Computed values

YZnGa (P63mc) by r2SCAN → density 6.21 g/cc, crystal binding energy relative to isolated atoms 3.49 eV atom⁻¹, total DOS at the Fermi energy 0.12 per eV per atom
MnFeO(PO₄) (#15) by HSE06 → Eg (HSE06) 1.11 eV
L21 TbAu₂In by r2SCAN (remark: 4f moments left out) → total magnetic moment per atom 0.00 μB per atom
1T-manganese dioxide by r²SCAN+rVV10 → ΔHf -1.98 eV atom⁻¹ [experiment: MnO2 (pyrolusite, P42/mnm): formation enthalpy -520.9 kJ/mol (298 K)]
B19 MoPt by PBE → density 15.72 g/cc, energy relative to competing phases -50 meV atom⁻¹, crystal binding energy relative to isolated atoms 6.25 eV atom⁻¹, total DOS at the Fermi energy 0.85 per eV per atom [experiment: MoPt (phase not stated): density 15.7 g/cm³ (approximate)]
Cs₃Rb₃Ta₂Te₁₀ (#189) by r²SCAN+rVV10 → ΔHf -0.87 eV atom⁻¹
fcc calcium (#225) by r2SCAN → ΔHf 0.00 eV atom⁻¹
RbVO₂F (#25) by r²SCAN+rVV10 → density 4.16 g/cc, crystal binding energy relative to isolated atoms 5.17 eV atom⁻¹
chromium trioxide (#40) by HSE06 → total magnetic moment per atom 0.00 μB per atom
LiScSe₂ (#166) by PBE → total magnetic moment per atom 0.00 μB per atom
SrBe₄O₅ (#15) by r²SCANh → calculated bandgap energy 5.79 eV
CuBS₂ (#29) by r²SCANh → calculated bandgap energy 2.92 eV [experiment: CuBS2 (I-42d): band gap 3.61 eV (powder, UV-Vis diffuse reflectance)]
AgBiP₂S₆ (#163) by HSE06 → calculated direct band gap 2.83 eV [experiment: AgBiP2S6 (P-1): band gap 1.7 eV (powder, 295 K, diffuse reflectance)]
Si2O3(OH)2·2H2O (Fdd2) by r²SCAN+rVV10 → total magnetic moment per atom 0.00 μB per atom
thallium fluoride (#129) by r²SCAN+rVV10 → elastic shear modulus 12 GPa, tensile modulus 31 GPa
ScTcSn₄ (#140) by r2SCAN → density 7.70 g/cc, energy relative to competing phases -62 meV atom⁻¹, crystal binding energy relative to isolated atoms 4.19 eV atom⁻¹, total DOS at the Fermi energy 0.18 per eV per atom
CaNi₂Sn₂ (#129) by r2SCAN → density 6.66 g/cc, energy relative to competing phases 20 meV atom⁻¹, crystal binding energy relative to isolated atoms 3.98 eV atom⁻¹, total DOS at the Fermi energy 0.53 per eV per atom
CoCrVO₅ (#15) by PBE+U → ΔHf -2.09 eV atom⁻¹
Fe₃O₅ (#15) by r²SCAN+U → largest atomic magnetic moment 3.88 Bohr magnetons, magnetisation μ0M 0.57 T, absolute value of the spin polarization at EF 100 %, energetic preference for ferromagnetism over the lowest-lying alternative ordering -143 meV per magnetic atom
ScMnCo₂ (#225) by PBE → density 6.80 g/cc, energy relative to competing phases 107 meV atom⁻¹, crystal binding energy relative to isolated atoms 4.68 eV atom⁻¹, total DOS at the Fermi energy 0.51 per eV per atom
Cu₃CoO₆ (#146) by r²SCAN+U → largest atomic magnetic moment 0.93 Bohr magnetons, magnetisation μ0M 0.25 T
BaRu₂Sb₂ (#139) by r2SCAN → excess of occupied over unoccupied states in the immediate vicinity of EF -3 %, DOS on the side of EF with fewer states 0.33 per eV per atom
Ti₂H₃ (#115) by PBE → atomic volume 8.4 Å³/atom
ThGeF₈ (#63) by r²SCAN+rVV10 → density 5.60 g/cc, energy relative to competing phases -28 meV atom⁻¹, crystal binding energy relative to isolated atoms 5.29 eV atom⁻¹